Computed values

With DFT (r2SCAN), we obtain for Rb2FeVF6 [I4/mmm] a calculated direct gap E_g^dir of 0.91 eV.

With DFT (PBE), we obtain for tetragonal Bi2ClLuO4 [P4/mmm] a volume of 17 Å³/atom. Experiment gives it a volume of 16.18 Å³/atom (diffraction).

Calculations on cubic LiMgPtY [F-43m] with DFT (r2SCAN) yield a magnetic moment of 0.0 Bohr magnetons per atom.

Calculations on tetragonal FeNd2O5Ra [I4/mcm] with r2SCAN+U (remark: 4f moments left out) yield a highest magnetic moment on any atom of 3.24 μB, a μ_0M of 0.00 T and an energy change from FM to the most stable non-FM ordering of -8 meV per magnetic atom.

Calculations on CuAlTe2 [I-42d] with DFT (PBE) yield a volume of 28 Å³/atom.

Calculations on trigonal Cu3Se2Tl [P-3m1] with r2SCANh yield a magnetic moment of 0.0 Bohr magnetons per atom.

Calculations on monoclinic MnNa2O4Si [Pc] with r2SCAN+U yield a volume of 13 Å³/atom.

Calculations on cubic Li3Sb with DFT (r2SCAN) yield a D_calc of 3.38 g/cc, an energy above the convex hull of competing phases of 10 meV per atom and an atomization energy per atom of 2.55 eV per atom. Measurements on it find a density of 3.29 g/cm³ (β).

Calculations on cubic BiCl6Cs2Na [Fm-3m] with r2SCAN+rVV10 yield a shear modulus G of 13 GPa and a Young's modulus of 33 GPa.

With DFT (r2SCAN), we obtain for hexagonal BiMn2Sb [P-6m2] an anisotropy field μ0H_a (r2SCAN) of 6.4 T, a dimensionless magnetic hardness from the r²SCAN meta-GGA of 1.80, a theoretical maximum energy product (r2SCAN) of 190 kJ/m³ and a r²SCAN-calculated μ_0M_s of 0.98 T.

Calculations on orthorhombic Na2Se2Zn [Ibam] with r2SCAN+rVV10 yield a magnetic moment of 0.0 Bohr magnetons per atom.

With r2SCAN+rVV10, we obtain for Rb2NaAu3Bi2 [R3m] a D_calc of 8.26 g/cc, an energy above the convex hull of competing phases of 31 meV per atom and an atomization energy per atom of 2.77 eV per atom.

With r2SCAN+rVV10, we obtain for orthorhombic AlLiTe2 [Pna2_1] a magnetic moment of 0.0 Bohr magnetons per atom.

With DFT (r2SCAN), we obtain for hexagonal BLiSi [P6_3mc] a magnetic moment of 0.0 Bohr magnetons per atom.

With hybrid DFT (HSE06), we obtain for orthorhombic BaBr2ClLi [Cmcm] a calculated E_g of 5.4 eV.

With r2SCAN+U, we obtain for orthorhombic CsF6Mn2 [Pnma] a D_calc of 4.10 g/cc and an energy above the convex hull of competing phases of -4 meV per atom.